Q: What does DFT (PBEsol) give for trigonal Sr3Ga3Ge2TaO14 in P321 (ε_biax = +2% in the (0001) plane) (remark: doubtful)?
A: The hole effective mass (harmonic mean over directions) is 2.963 m_e.

Q: What does DSH give for orthorhombic C6H6N2O2 in Pna21?
A: The calculated Eg^dir is 5.526 eV.

Task: estimate the GFN1-xTB (tight binding) result for hexagonal Nb3Se4 in P63/m.
Answer: cell volume per atom 20.4 A^3/atom
In experiments on it, the volume is 21.48 Å³/atom (diffraction).

Task: estimate the r2SCAN meta-GGA result for monoclinic NaSr2Fe2N3 in C2/c (-1.5% [100] uniaxial strain).
Answer: calculated Eg^dir 0.961 eV

Q: What does DFT-LDA give for rhombohedral AlInS3 in R3m?
A: The cell volume per atom is 20.5 A^3/atom.

Q: What does r2SCAN meta-GGA give for LiZnIn2 in R-3m?
A: The cell volume per atom is 20.8 A^3/atom.

Task: estimate the DFT (PBEsol) result for tetragonal MgAg5Al4 in P4/mmm (remark: without LO-TO splitting).
Answer: highest optical phonon frequency at Γ 297 cm⁻¹

Q: What does r2SCAN+D3(BJ) give for cubic Kr in Fm-3m (ε_biax = +3% in the (111) plane)?
A: The electron effective mass m* is 0.48 m_e.
In the lab, unstrained Kr (solid, Fm-3m) shows an electron mass of 0.5 m_e (from Wannier series of methyl iodide impurity, impurity absorption spectra).

Task: estimate the rVV10 result for trigonal W2VS5Te in P3m1.
Answer: cell volume per atom 19.5 A^3/atom

Task: estimate the r2SCAN meta-GGA result for tetragonal CdZn2O3 in I-4m2 (at the lattice parameters of MgZn2O3).
Answer: ⟨dNN⟩ 1.944 angstrom and mean Cd-site bond distance (CN = 4) 2.118 angstrom

Task: estimate the HSE06+D3(BJ) result for monoclinic C4H10Se in P21 (under 4 GPa).
Answer: electron effective mass m* 0.86 m_e

Task: estimate the r2SCAN meta-GGA result for MgScBi in P4/nmm.
Answer: density of states within about 0.2 eV of the Fermi energy 0.734 states/eV per atom, isotropic shear modulus μ (Hill approximation) 25.30 GPa, isotropic Young's modulus in the Voigt–Reuss–Hill (VRH) scheme 64.15 GPa, elastic stiffness constant C11 77.38 GPa, elastic stiffness constant C12 7.06 GPa and elastic stiffness constant C13 42.19 GPa

Q: What does PET-OMat-S (machine-learned potential) give for cubic FeIr3 in Pm-3m (uniaxially strained by +1.6% along [001], zero transverse strain)?
A: The E(ε) − E(0) is 3.973 meV atom⁻¹ and the stress along the uniaxial loading direction (positive for tension) is 5.819 GPa.

Q: What does DFT (PBEsol) give for trigonal Co6PtGe4 in P3m1 (ε_biax = -3% in the (0001) plane)?
A: The density of states within about 0.4 eV of the Fermi energy is 1.069 states/eV per atom, the spin polarisation near the Fermi level is -32.63 %, the max. atomic spin moment ms is 1.232 μB, the E(ε) − E(0) is 23.67 meV atom⁻¹ and the average of the two in-plane principal stresses (tension taken as positive) is -9.556 GPa.

Task: estimate the HSE06 hybrid DFT result for CaPdAgPb2 in I-4m2.
Answer: calculated E_gap 0.00 eV

Task: estimate the r2SCAN-L result for Na2ThF6 in Immm.
Answer: calculated E_gap 6.57 eV

Q: What does HSE06 hybrid DFT give for Rb2NaNF6 in Fm-3m?
A: The lattice parameter along the a axis is 8.294 angstrom, the density is 3.748 g/cc and the ⟨dNN⟩ is 2.087 angstrom.

Q: What does ADP (force field) give for hcp Cu in P63/mmc (+4.5% biaxial strain in the (0001) plane)?
A: The E(ε) − E(0) is 33.82 meV atom⁻¹ and the average of the two in-plane principal stresses (tension taken as positive) is 9.313 GPa.

Task: estimate the r2SCAN meta-GGA result for trigonal MgBi2O6 in P-31m.
Answer: density 7.714 g/cc, ⟨dNN⟩ 2.124 angstrom, lattice parameter along the a axis 5.451 angstrom, lattice constant c 4.502 angstrom and mean Mg-site bond distance (CN = 6) 2.171 angstrom

Task: estimate the r2SCAN+D3(BJ) result for TiCu5 in F-43m.
Answer: density of states within about 0.2 eV of the Fermi energy 0.665 states/eV per atom

Task: estimate the DFT (PBEsol) result for trigonal RuAg2Cu3 in P3m1 (under biaxial strain of +2.4% in the (0001) plane, other dimensions fixed) (remark: doubtful).
Answer: max. atomic spin moment ms 0.585 μB and E(ε) − E(0) 17.92 meV atom⁻¹

Task: estimate the rVV10 result for orthorhombic CS2 in Cmce (under 3 GPa).
Answer: cell volume per atom 20.5 A^3/atom

Q: What does MACE-MPA-0 (machine-learned potential) give for hexagonal Ru7Ge3Si in P-6m2?
A: The E_f is -0.05 eV per atom.

Q: What does DFT (PBEsol) give for Ra2LaOsO6 in Fm-3m (+1% biaxial strain in the (001) plane)?
A: The density of states within about 0.2 eV of the Fermi energy is 0.246 states/eV per atom, the spin polarisation near the Fermi level is 51.44 %, the max. atomic spin moment ms is 1.891 μB, the E(ε) − E(0) is 2.555 meV atom⁻¹ and the average of the two in-plane principal stresses (tension taken as positive) is 2.820 GPa.